DFT results

compound & space group & system & functional & remark & result & experimental value \\
\hline
Ba2ZrTiO6 & P4/mmm & - & rigid-ion Morse (force field) & without LO-TO splitting & ω_max(Γ) 855 cm^-1 & - \\
Ba2Si & Fm-3m & -0.75% biaxial strain in the (001) plane & rSCAN & doubtful: the gap is so narrow that the bands may be crossed or inverted & theoretical E_g^dir 0.088 eV & - \\
NiFe & R-3m & - & EAM (force field) & - & atomic volume 11 A^3/atom & NiFe (P4/mmm): volume = 11.49 Å³/atom (diffraction) \\
alpha-NaOH & Cmcm & - & AM05 & - & modulus of rigidity (Hill average) 16.25 GPa; isotropic Young's modulus in the Voigt–Reuss–Hill (VRH) scheme 39.33 GPa; E − E(P21/m) 0.01 meV atom⁻¹; Poisson's ratio (Voigt–Reuss–Hill average) 0.210; polycrystalline longitudinal sound velocity 4.664 km s⁻¹ & - \\
Li3Sb & P4/mmm & - & PET-MAD-S 1.6 (machine-learned potential) & - & atomic volume 19 A^3/atom & Li3Sb (Fm-3m): volume = 17.64 Å³/atom (diffraction) \\
BaCaF2Cl2 & P4mm & uniaxial strain ∥ [001]: -0.8% & HSE06@PBE & - & theoretical E_g^dir 6.534 eV & - \\
TiTa8AlC6 & P-6m2 & - & PET-OMat-S (machine-learned potential) & - & elastic stiffness c44 93.81 GPa; Poisson's ratio (Voigt–Reuss–Hill average) 0.284; polycrystalline longitudinal sound velocity 5.466 km s⁻¹; transverse wave speed c_T in a polycrystalline solid 3.002 km s⁻¹; elastic Debye temperature θ_D 423.0 K & - \\
Ga5Al2N7 & R-3m & - & PBE & - & theoretical density 6.337 g/cm^3; average nearest-neighbour interatomic distance 2.101 Å; lattice constant a 2.980 Å; cell parameter along the c axis 51.18 Å; average Ga-site bond length (6 nearest neighbors) 2.123 Å & - \\
GeSi2 & P-3m1 & - & PW91 & - & atomic volume 22 A^3/atom & - \\
wurtzite AlSb & P6_3mc & biaxial ε_∥ = +2.4%, (0001) plane & PBE & - & theoretical E_g^dir 0.538 eV & unstrained AlSb (zincblende, F-43m): smallest direct gap = 2.22 eV (298 K, electroreflectance) \\
SrLuFe2O5 & Pmma & - & PBE+U & - & maximum spin magnetic moment on a single atom 4.160 μB & - \\
Cu2ZnSnS4 & Pmn2_1 & - & PBEsol & - & theoretical density 4.680 g/cm^3; average nearest-neighbour interatomic distance 2.300 Å; lattice constant a 7.569 Å; lattice constant b 6.573 Å; cell parameter along the c axis 6.268 Å; shortest interatomic distance involving Sn 2.431 Å & Cu2ZnSnS4 (kesterite, I-4): density = 4.564 g/cm³ (300 K, X-ray) \\